Computed values

## AgSbO₃ (space group Pnn2)
r2SCANh results
average volume per atom: 13.7 Å³/atom
measured: AgSbO3 (Fd-3m): volume = 13.44 Å³/atom (298 K, diffraction)

## Mo₃Ga₃Si₂As (space group C2)
r2SCAN+rVV10 results
average volume per atom: 14.4 Å³/atom